DFT results

* zinc-blende BP (space group F-43m), -2.4% uniaxial deformation along [001]: PBEsol (remark: without LO-TO splitting) highest zone-center phonon frequency 822 cm⁻¹ [expt.: unstrained BP (zinc blende, F-43m): highest zone-centre phonon 794 cm⁻¹ (300 K, Raman scattering)]
* BeS2 (space group Pa-3): N12 (remark: without LO-TO splitting) highest zone-center phonon frequency 516 cm⁻¹
* MoIr5 (space group Cmmm), 12 GPa: PBEsol (remark: without LO-TO splitting) highest zone-center phonon frequency 246 cm⁻¹
* ordered K0.5Na0.5CuSe (space group P-3m1), (0001) plane strained biaxially by -1%: HSE06 (remark: without LO-TO splitting) highest zone-center phonon frequency 206 cm⁻¹
* ordered In0.2Ga0.8P0.6Sb0.4 (space group R3m), (0001) plane strained biaxially by +3%: r2SCAN (remark: without LO-TO splitting) highest zone-center phonon frequency 352 cm⁻¹
* LaPdCu2 (space group R3m): PBEsol (remark: without LO-TO splitting) highest zone-center phonon frequency 227 cm⁻¹
* hexagonal La2O3 (space group P-3m1), applied [1-100]–[0001] shear of +1.8%: PBEsol (remark: without LO-TO splitting) highest zone-center phonon frequency 439 cm⁻¹ [expt.: unstrained La2O3 (P-3m1): highest zone-centre phonon 408 cm⁻¹ (single crystal, Raman spectroscopy)]
* In2Al2N3P (space group Cm): PET-OMat-S+D3(BJ) (machine-learned potential) (remark: without LO-TO splitting) highest zone-center phonon frequency 680 cm⁻¹
* Sb4AlP4As (space group I-4m2): r2SCAN (remark: without LO-TO splitting) highest zone-center phonon frequency 420 cm⁻¹
* Ta2VGe6 (space group C222): SevenNet-l3i5 (machine-learned potential) (remark: without LO-TO splitting) highest zone-center phonon frequency 258 cm⁻¹
* As3Se2 (space group R-3m): PET-OMat-S (machine-learned potential) (remark: without LO-TO splitting) highest zone-center phonon frequency 250 cm⁻¹
* ordered Ga0.6Al0.4As0.2P0.8 (space group Imm2): r2SCAN (remark: without LO-TO splitting) highest zone-center phonon frequency 463 cm⁻¹
* RuPt3 (space group Pm-3m): r2SCAN (remark: without LO-TO splitting) highest zone-center phonon frequency 193 cm⁻¹
* ordered AlP0.5Sb0.5 (space group Pmc2_1), +2.4% uniaxial deformation along [001]: PBEsol (remark: without LO-TO splitting) highest zone-center phonon frequency 405 cm⁻¹
* MoPtAl2 (space group P4/mmm): rev-vdW-DF2 (remark: without LO-TO splitting) highest zone-center phonon frequency 357 cm⁻¹
* Lu3Ni2O6 (space group I4/mmm): PBEsol (remark: without LO-TO splitting) highest zone-center phonon frequency 649 cm⁻¹